Calculated properties

| crystal | space group | system | method | remark | result | experiment |
|---|---|---|---|---|---|---|
| AgLa3 | P63/mmc | - | DFT-PBE | - | near-Fermi-level density of states (DOS, window half-width ≈ 0.2 eV) 1.266 states/eV per atom | - |
| Ge3Sn | P-3m1 | - | GFN1-xTB (tight binding) | without LO-TO splitting | highest-frequency Γ mode without LO–TO splitting 236 cm^-1 | - |
| RbZnF3 | Pm-3m | on the lattice of RbCdF3 | LDA+U | - | computed min. direct gap 3.891 eV | - |
| Ge2SnC3 | P3m1 | - | MACE-MPA-0 (machine-learned potential) | - | elastic stiffness constant C44 53.36 GPa; Poisson's ratio (Voigt–Reuss–Hill average) 0.286; empirically predicted hardness HV 10.32 GPa; longitudinal acoustic velocity (polycrystalline average) 6.203 km/s; polycrystalline transverse sound velocity 3.393 km/s; θD from the mean sound velocity 467.6 K | - |
| NiFe5 | Cmmm | - | DFT-PBE | - | E_f 0.0 eV/atom | - |
| Sn2Si3 | Cm | - | DFT-PBE | - | near-Fermi-level density of states (DOS, window half-width ≈ 0.2 eV) 0.049 states/eV per atom | - |
| TiHfO4 | P21/c | uniaxially strained by +2% along [100] | r²SCANh | - | computed min. direct gap 3.456 eV | - |
| Ga4SeS3 | P3m1 | ε_biax = +1.2% in the (0001) plane | PET-OMAD-S+D3(BJ) (machine-learned potential) | - | mean atomic volume 21 Å³/atom | - |
| PbZn2Hg | F-43m | - | DFT-PBE | - | E_f 0.2 eV/atom | - |
| Ga2Te5 | I4/m | - | RPBE | - | B0 15 GPa | - |
| Pd3P2S8 | P-3m1 | uniaxially strained by +3% along [1-100] | GLLB-SC | - | harmonic mean of the directional hole effective masses 1.563 mₑ | - |
| ZnAl2SnO6 | P-3m1 | -1% biaxial strain in the (0001) plane | PBE+D3(BJ) | - | (0001) out-of-plane strain 1.558 % | - |
| GaInS2 | P-6m2 | - | PBE+D3(BJ) | - | harmonic mean of the directional hole effective masses 0.350 mₑ | - |
| wurtzite CdTe | - | - | DFT-PBE | - | computed min. direct gap 0.815 eV | CdTe (P63mc): band gap = 1.47 eV (film, UV-Vis absorption) |
| luzonite-type Ga3InAs4 | - | ε_biax = -2.4% in the (001) plane | DFT-PBEsol | - | mean atomic volume 23 Å³/atom | - |
| Cu2CaO2 | I41/amd | ε_biax = -1% in the (001) plane | DFT-PBEsol | - | computed energy gap 1.3 eV | - |
| FePbBaO3 | Imm2 | at 2.5 GPa | DFT-PBEsol | - | mean atomic volume 16 Å³/atom | - |
| Ni2CoFe | Pmma | +1.6% biaxial strain parallel to (001), zero out-of-plane strain | DFT-PBEsol | - | net magnetic moment μ 1.4 μB per atom | - |
| EuGe2-type BaSi2 | - | - | DFT-PBEsol | - | mean atomic volume 25 Å³/atom | volume = 25.20 Å³/atom (diffraction) |
| GaLiAsCl | I212121 | at 3 GPa | DFT-PBE | - | unit-cell parameter a 5.805 Å; unit-cell edge length b 5.932 Å; lattice constant c 9.962 Å; density ρ 3.621 g/cm^3; average nearest-neighbor distance 2.360 Å; smallest first-neighbour distance of arsenic 2.355 Å | - |
| CdCl2 | - | two-dimensional (2D) nanosheet | DFT-PBEsol | - | lowest optical-branch frequency at the BZ center (negative for an imaginary mode) 132.5 cm^-1 | - |
| Zr2SrBaO6 | Amm2 | - | DFT-PBEsol | - | unit-cell parameter a 8.297 Å; unit-cell edge length b 5.870 Å; lattice constant c 5.883 Å; density ρ 5.835 g/cm^3; average nearest-neighbor distance 2.207 Å | - |
| wurtzite AlSb | - | ε_biax = -1% in the (10-10) plane | HSE06@PBE | - | computed energy gap 1.4 eV | unstrained AlSb (zincblende, F-43m): band gap = 1.62 eV |
| Al4ZnAg2Pd | Amm2 | ε_biax = +1.6% in the (010) plane | DFT-PBEsol | - | near-Fermi-level density of states (DOS, window half-width ≈ 0.2 eV) 0.267 states/eV per atom; mean in-plane stress σ∥ (positive = tensile) 2.396 GPa | - |